Calculated properties

Calculations on Mg6Zn5In [P2/m] with r²SCAN yield a bare Drude plasma energy of 8.39 eV, a minimum unscreened ħω_p over polarizations of 8.19 eV, a lowest bulk plasmon energy of 11.74 eV, a −ε1/ε2 at 633 nm of 2.1, a solar-weighted absorptance of an optically thick sample of 14 % and a luminous transmittance of a 10 nm thick film of 21 %.
Calculations on Rb2Hg2PdCl8 [C2/m] with HSE06 yield a calculated band-gap energy of 3.29 eV.
With r²SCAN, we obtain for Mn2FeGe3 [Cmmm] a net spin moment of 1.03 μB/atom.
With HSE06, we obtain for Rb3Gd(PO4)2 [P-3m1] a calculated Eg^dir of 6.55 eV.
Calculations on CaBiGaB2O7 [Cmm2] with r²SCAN yield a 4p orbital population per Ga atom (occupied states) of 0.8, a mean energy of the filled gallium 4p states measured from the valence band edge of -4.35 eV, a 2p orbital population per B atom (occupied states) of 1.0, a mean energy of the filled boron 2p states measured from the valence band edge of -5.27 eV, a 2p orbital population per O atom (occupied states) of 5.0 and a mean energy of the filled oxygen 2p states measured from the valence band edge of -3.04 eV.
Calculations on YCuAl11 [C2/m] with r²SCAN yield a CIE 1976 lightness of 92, a CIE a* of 0.00, a b* of 0.00 and a chroma C* of 0.00.
With r²SCAN, we obtain for Y5Zn2Sb [I4/mcm] an electron count per formula unit in the interstitial region of 0.27.
With r²SCAN, we obtain for Co5Rh [Cmmm] an avg. Bader vol. (Co) of 10.8 Å^3 and an avg. Bader vol. (Rh) of 15.1 Å^3.
Calculations on V12NiAl3 [Pmmm] with r²SCAN yield a Ni-site Vzz of -0.16 ×10²¹ V/m², an EFG asymmetry (Ni) of 0.19, an unsigned quadrupole coupling constant (QCC) of Ni of 0.636 MHz and a position of the highest-frequency peak in the nickel NQR spectrum of 0.320 MHz.
With HSE06, we obtain for KNiPS4 [P4_2/mnm] a calculated band-gap energy of 2.93 eV.
Calculations on C16H20BrN [P2_1] with r²SCAN+rVV10 yield an average volume per atom of 8.9 Å³/atom.
Calculations on Cu3MoS4 [P-43m] with r²SCAN yield a magnetic moment on the copper atom of 0.04 Bohr magnetons and a magnetic moment on the molybdenum atom of 0.54 Bohr magnetons.
Calculations on RbK2SbBr8 [P-1] with r²SCAN+rVV10 yield a shortest Sb–Br bond length of 2.60 Å, a shortest Br–Br distance of 3.11 Å, a shortest K–Br bond length of 3.15 Å and a shortest Rb–Br bond length of 3.49 Å.
With r²SCAN+SOC, we obtain for Cs2KLuCl6 [Fm-3m] a r²SCAN bandgap including SOC of 6.01 eV.
Calculations on CaGa5 [I4/mmm] with r²SCAN yield a CIE 1976 lightness of 82, a CIE a* of 0.00, a b* of 0.00 and a chroma C* of 0.00.
Calculations on WSb2O6 [P2_1] with HSE06 yield a calculated Eg^dir of 2.73 eV, a bandgap calculated with spin–orbit coupling (SOC) of 2.64 eV and a calculated lowest direct energy gap with spin–orbit effects of 2.71 eV. In experiments on WSb2O6 (P-1), the band gap is 2.38 eV (nanostructure, UV-vis absorption edge of a suspension) and the band gap is 2.42 eV (nanostructure, UV-vis absorption edge of a suspension).